Computed values

Crystal  Symmetry  Case  lab value  Method  Remark  Result
L12 TiPt3  -  -  -  LDA  -  mean Fermi speed 2.735 10⁵ m/s
AgCuS  Cmcm, No. 63  +1.2% uniaxial strain along [100]  -  PBEsol  -  strain-induced change in total energy 0.516 meV atom⁻¹; uniaxial tensile stress (negative in compression) 0.838 GPa
Bi2InSbTe6  R3m  +2.4% biaxial strain in the (0001) plane  -  PBE+D3(BJ)  -  volume per atom 32.7 Å3/atom
InGa3O6  Cm  -2% uniaxial strain along [001]  -  PET-OMat-S (machine-learned potential)  -  volume per atom 11.8 Å3/atom
MgGeO2  P4mm, No. 99  -  -  HSE06@PBE  -  theoretical energy gap 2.04 eV
CoCu  R-3m, No. 166  -  -  optB88-vdW  -  theoretical energy gap 0.00 eV
CeRuPO  P4/nmm  at 5 GPa  CeRuPO (tetragonal ZrCuSiAs type, P4/nmm) at ambient pressure: saturation moment per atom = 0.3 μB (single crystal, in a saturating field, in the basal plane, magnetization)  PBEsol  -  magnetic moment 0.10 μ_B/atom
GaSbBr6  -  ultrathin sheet, +6% biaxial strain in its plane  -  AM05  -  IP 6.75 eV
PbSc2TiO6  R32, No. 155  at 6 GPa  -  HSE06  -  theoretical energy gap 2.43 eV
Pt4Co2Ge3  Amm2, No. 38  -  -  PBE  -  maximum first-shell Ge–neighbour separation r_max 2.840 angstrom
TiVS4  -  ultrathin sheet, on the lattice of HfVS4  -  PBEsol  -  magnetic moment 0.17 μ_B/atom
Mg2PBr  P3m1, No. 156  -  -  GW (G0W0@LDA)  -  theoretical direct band gap 2.837 eV
ZrOTe  P-4m2, No. 115  -  -  PBEsol  -  D_calc 5.637 g/cm^3; avg. NN distance r_NN 2.372 angstrom; a 3.690 angstrom; unit-cell edge length c 10.16 angstrom; average Te-site bond length (2 nearest neighbors) 2.739 angstrom
OsGe  P213  +1.6% biaxial strain in the (111) plane, other dimensions held  -  PBEsol  -  strain-induced change in total energy 10.97 meV atom⁻¹; half-trace of the in-plane stress tensor (compression negative) 7.268 GPa
Al7As6Sb  I-4m2, No. 119  -  -  r2SCAN  doubtful  directionally averaged hole effective mass (harmonic mean) 0.323 mₑ
CoPt2Ni  Cmmm, No. 65  -1% biaxial strain in the (010) plane  -  PBE  -  volume per atom 13.4 Å3/atom
NbTi3Si4  Pmmm  -  -  SCAN  -  near-Fermi-level density of states (DOS, window half-width ≈ 0.2 eV) 0.505 states/eV per atom
GaInO3  R32, No. 155  -1.5% uniaxial strain along [0001]  unstrained GaInO3 (β-Ga2O3 type, C2/m): band gap = 3.3 eV (approximate)  AM05  -  theoretical direct band gap 1.881 eV
ordered PtGe0.125Si0.875  Pm, No. 6  -  -  SevenNet-0 (machine-learned potential)  without LO-TO splitting  top zone-centre optical mode 359 cm-1
ZrOs2  P6_3/mmc, No. 194  -  a = 5.18 Å (MgZn2 type (C14))  r2SCAN  -  a 5.199 angstrom; unit-cell edge length c 8.582 angstrom; D_calc 15.59 g/cm^3; avg. NN distance r_NN 2.708 angstrom; minimum distance from Zr to its nearest neighbors 3.037 angstrom; maximum first-shell Zr–neighbour separation r_max 3.215 angstrom
B1 CaS  -  +2% uniaxial strain along [001], other dimensions held  unstrained CaS (Fm-3m): static permittivity = 9.3  PBE  -  ε(0) 12.8
HfMoTiO6  P3m1, No. 156  -  -  LDA  -  magnetic moment 0.22 μ_B/atom
SnSiGe2  R3m  -  -  PBE  -  volume per atom 25.8 Å3/atom
PbHgTe2  R3m  +3.6% biaxial strain in the (0001) plane  -  MACE-MPA-0+D3(BJ) (machine-learned potential)  -  volume per atom 37.7 Å3/atom
ordered Cd0.875Hg0.125S  Cm, No. 8  +1% biaxial strain in the (010) plane  -  Stillinger-Weber (force field)  -  volume per atom 25.2 Å3/atom
ordered AlSe0.5S0.5  P3m1, No. 156  at 4.5 GPa  -  rev-vdW-DF2  -  directionally averaged hole effective mass (harmonic mean) 0.398 mₑ
thortveitite-type In2Ge2O7  C2/m  -1.5% biaxial strain in the (001) plane  -  PBEsol  -  maximum first-shell Ge–neighbour separation r_max 1.769 angstrom; lattice strain perpendicular to the (001) planes 1.658 %
CsYCrO4  Pbcm, No. 57  -  -  PBE+U  -  formation energy from the elements -2.66 eV per atom
HfSe2  -  ultrathin sheet  -  PBE  -  CBM depth below vacuum 4.94 eV
RbCo2F6  Imma, No. 74  -  -  PBE+U  -  largest local magnetic moment (spin contribution) 3.240 μB
Li3Fe3NbO8  R-3m, No. 166  -  -  r2SCAN  doubtful: it includes the strain energy of another functional's geometry  formation energy from the elements -2.02 eV per atom
ScB7N8  Cm, No. 8  -  -  GLLB-SC  -  theoretical direct band gap 2.559 eV